{"formula": "ZrAg3KSe2S2", "sg": "Cmm2, no. 35", "case": "(001) plane strained biaxially by +1%", "xc": "r²SCAN0", "computed E_gap [eV]": 3.04}
{"formula": "In4La3Ge2", "sg": "C2/m, no. 12", "xc": "hybrid DFT (HSE06)", "electronic DOS in a window of about ±0.2 eV centered on the Fermi energy [states/eV per atom]": 0.301}
{"formula": "LaNaK2F6", "sg": "I4/m, no. 87", "xc": "DFT (r2SCAN)", "electron effective mass m* [m0]": 0.57}
{"formula": "UCuP2", "sg": "I4/mmm", "case": "+4.5% biaxial strain in the (001) plane", "xc": "HSE12s", "electronic DOS in a window of about ±0.2 eV centered on the Fermi energy [states/eV per atom]": 0.195, "spin polarisation near the Fermi level [%]": 16.08, "maximum spin magnetic moment on a single atom [μB]": 1.858}
{"formula": "xenon (Xe)", "sg": "Im-3m, no. 229", "case": "at a pressure of 4 GPa", "xc": "optB88-vdW", "volume per atom [Å3/atom]": 42.2}
{"formula": "CuTbAs2", "sg": "P4/nmm, no. 129", "xc": "DFT-PBEsol", "net magnetization [Bohr magnetons per atom]": 1.51}
{"formula": "Pt5Ag3", "sg": "Amm2", "case": "-0.5% biaxial strain in the (001) plane", "xc": "DFT (r2SCAN)", "longest Ag bond length in the first coordination shell [Å]": 2.964, "out-of-plane strain normal to (001) [%]": 0.572}
{"formula": "IrTe6Cl3", "sg": "R-3c, no. 167", "xc": "DFT (LDA)", "computed lowest direct band-gap energy E_dir [eV]": 1.275}
{"formula": "C3H3BrN2O3", "sg": "P21/m, no. 11", "xc": "DFT (LDA)", "electron effective mass m* [m0]": 4.56}
{"formula": "9R copper", "xc": "OFR2", "electronic DOS in a window of about ±0.2 eV centered on the Fermi energy [states/eV per atom]": 0.305, "average electron speed at the Fermi level [10⁵ m/s]": 10.10}
{"formula": "ordered NbReS3.5Te0.5", "sg": "Pm, no. 6", "case": "+1.5% uniaxial deformation along [010]", "xc": "DFT (LDA)", "computed E_gap [eV]": 0.41}
{"formula": "AlZn4Hf5", "sg": "P4/mmm, no. 123", "xc": "r²SCAN+SOC", "volume per atom [Å3/atom]": 17.8}
{"formula": "C5H4N2O3Te2", "sg": "P-1, no. 2", "case": "at a pressure of 2 GPa", "xc": "r²SCAN-L", "computed E_gap [eV]": 1.46}
{"formula": "Zn2Au2LaCd", "sg": "P-3m1, no. 164", "xc": "DFT (r2SCAN)", "volume per atom [Å3/atom]": 20.7}
{"formula": "SnCd3S3Te", "sg": "Amm2, no. 38", "xc": "DFT-PBEsol", "computed E_gap [eV]": 0.00}
{"formula": "ordered Mg0.25Hg0.5Zn0.25Te", "sg": "P-4m2, no. 115", "case": "+1% axial strain along [001] at fixed cross-section", "xc": "r²SCAN+rVV10+SOC", "hole effective mass mh* harmonically averaged over directions [m0]": 0.103}
{"formula": "C7H4Br2O", "sg": "P21/m", "xc": "r²SCAN+D3(BJ)", "volume per atom [Å3/atom]": 12.7, "expt.": "volume = 12.96 Å³/atom (123 K, diffraction)"}
{"formula": "ordered MoReS1.5Te2.5", "sg": "P3m1, no. 156", "case": "at a pressure of 0.5 GPa", "xc": "r²SCAN+rVV10", "a-axis length [Å]": 3.418, "length of lattice vector c [Å]": 26.43, "calculated density [g/cc]": 8.061, "average nearest-neighbor distance ⟨dNN⟩ [Å]": 2.582, "smallest first-neighbour distance of tellurium [Å]": 2.679, "longest Te bond length in the first coordination shell [Å]": 2.715}
{"formula": "AlPd2Pt", "sg": "Fmmm, no. 69", "case": "+2% axial strain along [100] at fixed cross-section", "xc": "DFT (r2SCAN)", "average nearest-neighbor distance ⟨dNN⟩ [Å]": 2.574, "smallest first-neighbour distance of palladium [Å]": 2.530, "longest Pd bond length in the first coordination shell [Å]": 3.075}
{"formula": "ZnAuAgSiS4", "sg": "I-4, no. 82", "case": "(001) plane strained biaxially by +2%", "xc": "BLYP", "computed lowest direct band-gap energy E_dir [eV]": 0.774}
{"formula": "HfVCN", "sg": "R3m, no. 160", "xc": "PET-OMAD-S (machine-learned potential)", "E_form [eV atom⁻¹]": -1.14}
{"formula": "CoRuMn14", "sg": "P4/mmm, no. 123", "xc": "vdW-DF2", "electronic DOS in a window of about ±0.4 eV centered on the Fermi energy [states/eV per atom]": 1.471}
{"formula": "CoAgCs2Cl6", "sg": "P-3m1, no. 164", "xc": "DFT (LDA)", "hole effective mass mh* harmonically averaged over directions [m0]": 3.364, "polycrystalline shear modulus in the Voigt-Reuss-Hill approximation [GPa]": 7.75, "modulus of elasticity (Hill average) [GPa]": 19.99, "elastic stiffness coefficient c11 [GPa]": 42.09, "elastic stiffness coefficient c12 [GPa]": 12.64}
{"formula": "Pt7Nb6", "sg": "R-3m, no. 166", "xc": "PET-OMat-S (machine-learned potential)", "elastic stiffness coefficient c44 [GPa]": 40.02, "ν_VRH": 0.340, "isotropic aggregate VP [km/s]": 4.712, "polycrystalline transverse sound velocity [km/s]": 2.322, "elastic-constant Debye temperature TD [K]": 301.9}